formula; case; theory; calculated bandgap energy [eV]; experiment
CdSb-type ZnAs; using the r²SCAN-relaxed structure; G0W0@r2SCAN, plus r2SCAN's shift by spin-orbit coupling; 0.88; band gap = 0.9 eV (diffuse reflectance)
rock-salt KI; -; revTPSS; 4.27; band gap = 6.3 eV